Computed values

DFT-HSE06 gives ScZrRuCo (#99) (-2.4% (100) biaxial strain) a lowest optical phonon at the zone centre (negative if imaginary) of 129.2 cm⁻¹. DFT-PBEsol gives MgCd5S4Te2 (P1) a volume of 27 Å³/atom. DFT-HSE06 gives Ru2NiPdP2 (P-4m2) a highest zone-centre vibration of the computed cell of 460.6 cm⁻¹ and an energy of mixing from RuPdP and RuNiP in the F-43m structure of 18.90 meV/atom. DFT-HSE06 gives Ti4IrAu (#123) (at the lattice parameters of Ti4IrCu) a density of states within about 0.2 eV of the Fermi level of 0.302 states/eV per atom. SCAN predicts that Mn2CoGa (P4mm) has a magnetic moment of 2.0 μB/atom. In the lab, Mn2CoGa (F-43m) shows a saturation moment per atom of 0.495 μB (polycrystal, 5 K, SQUID). DFT (LDA) gives LaAg5 (#191) a density of states within about 0.2 eV of the Fermi level of 0.601 states/eV per atom. SevenNet-0 (machine-learned potential) predicts that Co6Zn3Si2Ge (Cmmm) (-2% biaxial strain in the (001) plane) (remark: without LO-TO splitting) has a highest zone-center phonon of 375 cm-1. SevenNet-l3i5 (machine-learned potential) predicts that Rb3BrI2 (#164) has a volume of 49 Å³/atom. PET-OMAD-S (machine-learned potential) predicts that NaScS2 (R-3m) has a formation energy of -1.8 eV/atom. vdW-DF3-opt2 predicts that MgV2O6 (#12) (under an applied pressure of 16 GPa) has a theoretical smallest direct gap of 2.522 eV. DFT-r2SCAN predicts that ordered LaSn0.75Ge0.25 (#8) has a density of 6.588 g/cm³, a mean distance to the nearest neighbour of 3.097 Å, a lattice constant a of 9.616 Å, a lattice constant b of 8.720 Å, a lattice constant c of 6.391 Å and a β of the conventional cell of 112.2 °. DFT-r2SCAN gives AgCd2GaSe3S (#8) (remark: doubtful) a mean electronic relative permittivity of 6.731 and a long-wavelength refractive index (mean over directions) of 2.594. DFT-r2SCAN predicts that MgPd5 (Cmmm) (+2.4% biaxial strain in the (001) plane) has a lowest optical phonon at the zone centre (negative if imaginary) of 103.8 cm⁻¹. r2SCAN+rVV10 gives ScCuIn (#216) a volume of 20 Å³/atom. DFT-PBEsol predicts that FrTlIBr (#10) has a mean electronic relative permittivity of 3.891 and a long-wavelength refractive index (mean over directions) of 1.973. GFN1-xTB (tight binding) gives B2NP (#156) a theoretical smallest direct gap of 1.178 eV. HSEsol predicts that Ni4Au (R-3m) (at 8 GPa) (remark: doubtful: the cell isn't fully relaxed) has a volume of 12 Å³/atom. DFT-PBEsol predicts that Ba4Te3O (#221) has a hole mass (harmonic mean over directions) of 1.143 m_e, a shear modulus (Hill average) of 20.01 GPa, a Young's modulus (Hill average) of 50.44 GPa, a highest zone-centre vibration of the computed cell of 132.4 cm⁻¹, a Poisson's ratio (Hill average) of 0.260 and a longitudinal speed of sound in a polycrystal of 3.456 km/s. PET-MAD-S 1.6 (machine-learned potential) predicts that ZrNbCGe (#164) has a lowest optical phonon at the zone centre (negative if imaginary) of 97.27 cm⁻¹. DFT-PBEsol gives ordered HfSe0.5S0.5 (#74) a formation energy of -1.3 eV/atom. DFT-PBEsol gives K2WO2F4 (C2/m) a mean electronic relative permittivity of 2.623 and a long-wavelength refractive index (mean over directions) of 1.620. WC predicts that MgZr2Ga (#123) has a density of states within about 0.2 eV of the Fermi level of 0.800 states/eV per atom. r2SCAN+D3(BJ) gives MgSe (#136) a lowest optical phonon at the zone centre (negative if imaginary) of 22.01 cm⁻¹, a long-wavelength refractive index (mean over directions) of 2.020 and a birefringence (extraordinary less ordinary index) of -0.003. When MgSe (rock salt, Fm-3m) is measured, the refractive index is 2.44 (at 589 nm). DFT-PBEsol gives rutile MgF2 (#136) (strained +1.5% in shear between [001] and [110]) a theoretical band gap of 6.9 eV. In experiments on unstrained MgF2 (P42/mnm), the optical gap is 11.8 eV (single crystal, approximate one-photon absorption edge).